We ran r2SCAN meta-GGA on C at the N position (C_N) (next to 3 Al and 1 Sc) in ScAl2N3 (P6_3mc) (16.7% C) and found that its a-axis lattice constant is 3.241 Å, its cell parameter along the c axis is 15.89 Å, its doped-site bond distance d_avg, averaged over the 4 nearest neighbours is 2.096 Å and its per-atom volume change ΔV/V0 is 3.122 %.
When La3InC (Pm-3m) is calculated with GGA-PBEsol, the a-axis lattice constant is 5.169 Å. In experiments on it, a = 5.2 Å (powder X-ray diffraction).
We ran GGA-PBEsol on a (11-20) surface slab of TiTaC (about 9 Å thick) and found that its a-axis lattice constant is 4.881 Å, its lattice constant b is 5.287 Å, its nearest-neighbor distance averaged over all atoms is 2.079 Å and its height difference Δz between the highest and lowest atoms is 7.535 Å.
We ran GGA-PBEsol on rocksalt SnTe and found that its a-axis lattice constant is 6.276 Å, its density is 6.620 g/cc, its nearest-neighbor distance averaged over all atoms is 3.138 Å and its shortest interatomic distance is 3.138 Å. When it is measured, a = 6.28 Å (cubic) and the density is 6.445 g/cm³ (cubic, 298 K).
When GaAl2B3N6 (Cm) is calculated with PBE+D3(BJ), the a-axis lattice constant is 10.99 Å, the lattice constant b is 2.707 Å and the cell parameter along the c axis is 8.512 Å.
When O at the Sb position (O_Sb) in InSb (P3m1) (1 in 18) is calculated with GGA-PBEsol, the a-axis lattice constant is 4.546 Å, the cell parameter along the c axis is 7.459 Å, the doped-site bond distance d_avg, averaged over the 4 nearest neighbours is 2.323 Å and the per-atom volume change ΔV/V0 is -3.845 %.
We ran GGA-PBEsol on N at the O position (N_O) (site 1 of 2) in GaAl3O6 (R3) (1 in 24) and found that its a-axis lattice constant is 4.847 Å, its cell parameter along the c axis is 13.14 Å, its doped-site bond distance d_avg, averaged over the 4 nearest neighbours is 1.979 Å and its per-atom volume change ΔV/V0 is 0.626 %.
When TaSi2 (P3_112) is calculated with GGA-PBEsol, the a-axis lattice constant is 4.763 Å and the cell parameter along the c axis is 6.561 Å.
We ran GGA-PBEsol on GaAl2P3 (Imm2) and found that its a-axis lattice constant is 3.861 Å, its lattice constant b is 11.58 Å, its cell parameter along the c axis is 5.456 Å, its density is 2.949 g/cc, its nearest-neighbor distance averaged over all atoms is 2.362 Å and its shortest interatomic distance is 2.361 Å.
When MnB2 (P6/mmm) is calculated with GGA-PBEsol, the a-axis lattice constant is 2.991 Å and the cell parameter along the c axis is 2.897 Å. In experiments on it, a = 3.006, c = 3.038 Å (powder, 300 K, X-ray diffraction).
We ran r2SCAN meta-GGA on S substituting for C in Hf5C2N3 (C2/m) (1 in 6) and found that its a-axis lattice constant is 5.662 Å, its lattice constant b is 3.270 Å, its cell parameter along the c axis is 13.39 Å, its doped-site bond distance d_avg, averaged over the 6 nearest neighbours is 2.495 Å and its per-atom volume change ΔV/V0 is 2.502 %.
When O substituting for N (site 4 of 4) in HfTi2N3 (P2/m) (1 in 12) is calculated with GGA-PBE, the a-axis lattice constant is 5.351 Å, the lattice constant b is 3.095 Å, the cell parameter along the c axis is 7.556 Å, the doped-site bond distance d_avg, averaged over the 6 nearest neighbours is 2.250 Å and the per-atom volume change ΔV/V0 is 0.295 %.
When P at the O position (P_O) in AlOCl (Pmmn) (1 in 8) is calculated with PBE+D3(BJ), the a-axis lattice constant is 3.143 Å, the lattice constant b is 3.853 Å, the cell parameter along the c axis is 7.795 Å, the doped-site bond distance d_avg, averaged over the 4 nearest neighbours is 2.397 Å and the per-atom volume change ΔV/V0 is 5.404 %.
We ran PBE+D3(BJ) on As at the S position (As_S) in CuBiSCl2 (Cmcm) (1 in 6) and found that its a-axis lattice constant is 4.006 Å, its lattice constant b is 12.50 Å, its cell parameter along the c axis is 8.564 Å, its doped-site bond distance d_avg, averaged over the 2 nearest neighbours is 2.332 Å and its per-atom volume change ΔV/V0 is 1.156 %.
When TiNbCo4 (F-43m) is calculated with GGA-PBE, the a-axis lattice constant is 6.690 Å.
When V substituting for Mg in MgHg2STe2 (P3m1) (1 in 4) is calculated with r2SCAN meta-GGA, the a-axis lattice constant is 4.484 Å, the cell parameter along the c axis is 10.82 Å, the mean distance between the dopant and the closest atom is 2.300 Å and the per-atom volume change ΔV/V0 is -0.189 %.
When Bi at the P position (Bi_P) (next to 6 Mn and 3 Ni) in Mn3Ni3AsP2 (P-6) (16.7% Bi) is calculated with GGA-PBEsol, the a-axis lattice constant is 5.988 Å, the cell parameter along the c axis is 3.477 Å, the doped-site bond distance d_avg, averaged over the 9 nearest neighbours is 2.591 Å and the per-atom volume change ΔV/V0 is 5.245 %.
We ran GGA-PBEsol on Au3Ag2 (Immm) and found that its a-axis lattice constant is 2.854 Å, its lattice constant b is 4.091 Å, its cell parameter along the c axis is 14.40 Å, its density is 15.93 g/cc, its nearest-neighbor distance averaged over all atoms is 2.854 Å and its shortest interatomic distance is 2.854 Å.
When SrSnO3 (Imma) is calculated with GGA-PBE, the a-axis lattice constant is 5.778 Å, the lattice constant b is 8.138 Å, the cell parameter along the c axis is 5.822 Å, the density is 6.170 g/cc, the nearest-neighbor distance averaged over all atoms is 2.167 Å and the average distance from Sr to its 5 nearest neighbors is 2.601 Å. Experiment gives SrSnO3 (perovskite, Pnma) a density of 6.434 g/cm³ (from unit-cell volume).
When Ga at the Zn position (Ga_Zn) in NiZnAl4 (I422) (1 in 4) is calculated with GGA-PBEsol, the a-axis lattice constant is 6.055 Å, the cell parameter along the c axis is 4.801 Å, the doped-site bond distance d_avg, averaged over the 10 nearest neighbours is 2.566 Å and the per-atom volume change ΔV/V0 is 0.685 %.
We ran GGA-PBEsol on Sn2SSe (R-3m) and found that its a-axis lattice constant is 4.131 Å, its cell parameter along the c axis is 20.17 Å, its density is 5.824 g/cc, its nearest-neighbor distance averaged over all atoms is 2.898 Å and its shortest interatomic distance is 2.877 Å.
We ran r2SCAN meta-GGA on Pb at the In position (Pb_In) in In4Sb3As (P-43m) (1 in 16) and found that its a-axis lattice constant is 6.477 Å, its doped-site bond distance d_avg, averaged over the 4 nearest neighbours is 2.916 Å and its per-atom volume change ΔV/V0 is 1.215 %.
We ran PBE+D3(BJ) on Sn4Se3S5 (Cm) and found that its a-axis lattice constant is 12.90 Å, its lattice constant b is 7.456 Å, its cell parameter along the c axis is 5.890 Å, its density is 5.113 g/cc, its nearest-neighbor distance averaged over all atoms is 2.620 Å and its β (conventional cell) is 90.35 °.
When NiAuIn2 (C2/m) is calculated with GGA-PBEsol, the a-axis lattice constant is 10.76 Å, the lattice constant b is 9.025 Å, the cell parameter along the c axis is 5.423 Å and the β (conventional cell) is 117.8 °.
When Al at the In position (Al_In) (next to 1 As and 3 P) in In2Ga4P3As3 (P1) (1 in 6) is calculated with r2SCAN meta-GGA, the a-axis lattice constant is 6.945 Å, the lattice constant b is 6.955 Å, the cell parameter along the c axis is 6.963 Å, the doped-site bond distance d_avg, averaged over the 4 nearest neighbours is 2.436 Å and the per-atom volume change ΔV/V0 is -1.198 %.
When cubic perovskite RbMgF3 (Pm-3m) is calculated with GGA-PBE, the a-axis lattice constant is 4.123 Å.
We ran GGA-PBEsol on WC-type NbN and found that its a-axis lattice constant is 2.929 Å, its cell parameter along the c axis is 2.851 Å, its density is 8.380 g/cc, its nearest-neighbor distance averaged over all atoms is 2.212 Å and its shortest interatomic distance is 2.212 Å. Measurements on NbN (P-6m2) find a = 2.95 Å (WC type, Nb-rich limit of homogeneity range). Measurements on NbN (phase not stated) find a density of 8 g/cm³.
When L12 LaSn3 (Pm-3m) is calculated with GGA-PBEsol, the a-axis lattice constant is 4.731 Å, the density is 7.761 g/cc, the nearest-neighbor distance averaged over all atoms is 3.346 Å and the shortest interatomic distance is 3.346 Å. As measured, it has a = 4.774 Å (quoted from Gambino et al.).
We ran PBE+D3(BJ) on In substituting for Mo in WMoSSe3 (P3m1) (1 in 4) and found that its a-axis lattice constant is 3.315 Å, its cell parameter along the c axis is 12.48 Å, its doped-site bond distance d_avg, averaged over the 6 nearest neighbours is 2.626 Å and its per-atom volume change ΔV/V0 is 3.384 %.
When PtNiAl3 (P3m1) is calculated with GGA-PBE, the a-axis lattice constant is 4.146 Å, the cell parameter along the c axis is 5.086 Å, the density is 7.342 g/cc, the nearest-neighbor distance averaged over all atoms is 2.489 Å and the shortest interatomic distance is 2.461 Å.
When Al at the Si position (Al_Si) in B1 SiC (3.7% Al) is calculated with r2SCAN meta-GGA, the a-axis lattice constant is 4.031 Å, the doped-site bond distance d_avg, averaged over the 6 nearest neighbours is 2.076 Å and the per-atom volume change ΔV/V0 is 0.170 %.
We ran GGA-PBE on Nb2TiC3 (Immm) and found that its a-axis lattice constant is 3.138 Å, its lattice constant b is 4.434 Å, its cell parameter along the c axis is 9.410 Å, its density is 6.841 g/cc, its nearest-neighbor distance averaged over all atoms is 2.201 Å and its shortest interatomic distance is 2.194 Å.